DFT results

GeSi₅C₅Sn (space group P3m1) by optB88-vdW (remark: doubtful: it includes the strain energy of another functional's geometry) => E_f 0.26 eV atom⁻¹
Pb₃ZnSTeSe₂ (space group Amm2) by DFT-r2SCAN => E_f -0.55 eV atom⁻¹
Sr₂SbCl (space group R3̄m) by PET-OMat-S (machine-learned potential) => E_f -1.60 eV atom⁻¹
PtAl (space group P4/nmm) by PET-OMAD-S (machine-learned potential) => E_f -0.94 eV atom⁻¹ [observed: PtAl (P213): formation enthalpy -199.9 kJ/mol, or -1.036 eV/atom (quoted from the de Boer and Pretorius compilations)]
BiGaO₃ (space group R3̄) by DFT (LDA) (remark: doubtful: it relaxed to a cell whose proportions differ from the given one's by over 8%) => E_f -1.80 eV atom⁻¹
In₂Al₃P₄As (space group Imm2) by r2SCAN+D3(BJ) => E_f -0.56 eV atom⁻¹
ZrSc2Pt3Pd3In3 (space group Imm2) by GAM => E_f -0.78 eV atom⁻¹
LuY₃Ag₂ (space group P4/mmm) by MACE-MPA-0 (machine-learned potential) => E_f -0.20 eV atom⁻¹
Hf₂MoN₃ (space group Immm) by DFT-r2SCAN => E_f -1.38 eV atom⁻¹
NaBiSTe (space group R3m) by DFT-r2SCAN => E_f -0.75 eV atom⁻¹
Na₃TaSSe₃ (space group R3m) by PET-OMAD-S+D3(BJ) (machine-learned potential) => E_f -0.81 eV atom⁻¹
In₄Al₃NP₆ (space group R3m) by SevenNet-0 (machine-learned potential) => E_f -0.24 eV atom⁻¹
Zr₄Ag (space group I4/mmm) by r2SCAN+SOC => E_f -0.04 eV atom⁻¹
Mo₂Ni₄Al₃Ga₃ (space group I4/mmm) by DFT-PBEsol => E_f -0.37 eV atom⁻¹
As₄Se₅ (space group P2₁/m) by rVV10 => E_f -0.06 eV atom⁻¹
Ag2LuGaSe4 (space group I-4) by PET-MAD-S 1.6 (machine-learned potential) => E_f -0.83 eV atom⁻¹
GaTe (space group R3m) by rev-vdW-DF2 => E_f -0.32 eV atom⁻¹ [observed: GaTe (C2/m): formation enthalpy -78 kJ/mol, or -0.40421 eV/atom (298 K, calorimetry)]
LuTiAl6 (space group P4/mmm) by AM05 => E_f -0.40 eV atom⁻¹
In₄Se₃S (space group Cm) by r2SCAN+D4 => E_f -0.69 eV atom⁻¹
Zr₂Ni₂Sn (space group Cmmm) by DFT-HSE06 => E_f -0.58 eV atom⁻¹
MgZnI₃Br (space group P1) by rVV10 => E_f -1.17 eV atom⁻¹
TaVMoRu (space group F4̄3m) by DFT-r2SCAN => E_f -0.32 eV atom⁻¹
MgZnSn (space group P6₃/mmc) by r2SCAN+SOC => E_f 0.00 eV atom⁻¹
CdIn2SnAs4 (space group I-42m) by DFT-HSE06 => E_f -0.29 eV atom⁻¹